DFT results

According to QSGW, H2HgF4 [C2/m, monoclinic] (6 GPa) has a calculated energy gap of 7.24 eV. At the GLLB-SC level, NaYOsH6 [F-43m, cubic] (8 GPa) shows a calculated energy gap of 5.05 eV. According to PBEsol, CuInGeS4 [I-4, tetragonal] (under biaxial strain of +3% in the (100) plane, other dimensions fixed) has a calculated energy gap of 0.97 eV. At the PBEsol level, CrNi3Zn2 [P4/mmm, tetragonal] (in the MoNi3Zn2 lattice) shows a calculated energy gap of 0.00 eV. According to HSE06, LuAg2 [I4/mmm] has a calculated energy gap of 0.00 eV. At the r2SCAN+rVV10 level, LaZn3Si [I4mm, tetragonal] (in the LaZn3Al lattice) shows a calculated energy gap of 0.00 eV. Experiment gives RuSi (P213) a band gap of 0.26 eV (electrical transport). According to HSE06, ruthenium monosilicide (RuSi) [Cmcm, orthorhombic] has a calculated energy gap of 0.00 eV. At the HSE06 level, La3SbBi2 [Immm, orthorhombic] shows a calculated energy gap of 0.00 eV. At the DD-RSH-CAM level, RbLiCdSe2 [I-4m2] shows a calculated energy gap of 3.16 eV. At the HSE06 level, Ca2BaTe3 [P-3m1, trigonal] (in the Ca2PbTe3 lattice) shows a calculated energy gap of 1.96 eV. At the HSE06 level, Ga3AlPSb3 [Cm] shows a calculated energy gap of 0.71 eV. According to HSE06, Au2GeTe3 [Imm2, orthorhombic] has a calculated energy gap of 0.00 eV. According to r2SCAN, Al8As7N [F-43m] (remark: doubtful: the gap is so narrow that the bands may be crossed or inverted) has a calculated energy gap of 0.09 eV. According to SOGGA, TaTiAu8 [Cmmm, orthorhombic] has a calculated energy gap of 0.00 eV. At the EV93 level, GaSbSe4 [P-42c, tetragonal] (in the GaPSe4 lattice) shows a calculated energy gap of 1.53 eV. At the DD-PBE0 level, FrAlS2 [C2/c, monoclinic] (in the FrGaS2 lattice) shows a calculated energy gap of 5.22 eV. According to r2SCAN+rVV10+SOC, ordered In0.5Ga0.5BN2 [R3m, rhombohedral] has a calculated energy gap of 1.04 eV. According to PBEsol0, ordered Cd0.2Mg0.8Se0.2Te0.8 [I4/mmm, tetragonal] (4 GPa) has a calculated energy gap of 1.39 eV. In the lab, SiO2 (quartz, P3121) shows a band gap of 9.0 eV (approximate). At the HISS level, silica (SiO2) [I-42d, tetragonal] shows a calculated energy gap of 8.55 eV. At the PBE0 level, Al3AsSb2 [Imm2, orthorhombic] (4.5 GPa) shows a calculated energy gap of 2.26 eV. At the SCAN+rVV10 level, CaAg2Se2 [P-3m1, trigonal] (in the CaAg2Te2 lattice) shows a calculated energy gap of 0.75 eV. According to HSE06, ordered CuBS0.5Te1.5 [C2, monoclinic] has a calculated energy gap of 1.67 eV. According to SOGGA, PbCd5Te6 [R3] has a calculated energy gap of 0.44 eV. According to HSE06, MoPAs [Cmc21, orthorhombic] ((001)-plane biaxial strain: -2.25%) has a calculated energy gap of 0.00 eV. According to PBEsol, Sc2Mn3Fe [R-3m, rhombohedral] has a calculated energy gap of 0.00 eV. According to r2SCAN+D3(BJ), 4Hb-tantalum disulfide ((0001)-plane biaxial strain: +0.5%) has a calculated energy gap of 0.00 eV. At the rev-vdW-DF2 level, Mo4Ru [I4/m, tetragonal] shows a calculated energy gap of 0.00 eV. At the HSE06+D3(BJ) level, AsP3O4F4 [P1, triclinic] shows a calculated energy gap of 5.13 eV. According to HSE12+SOC, TiVSi2 [Immm] has a calculated energy gap of 0.00 eV. According to optB86b-vdW, FeMn4 [I4/m, tetragonal] has a calculated energy gap of 0.00 eV. According to HSE06, In2Al5P3Bi4 [R3m, rhombohedral] (in the In2Al5P3Sb4 lattice) has a calculated energy gap of 0.00 eV. According to AM05, SrReGe [P4/nmm, tetragonal] has a calculated energy gap of 0.00 eV.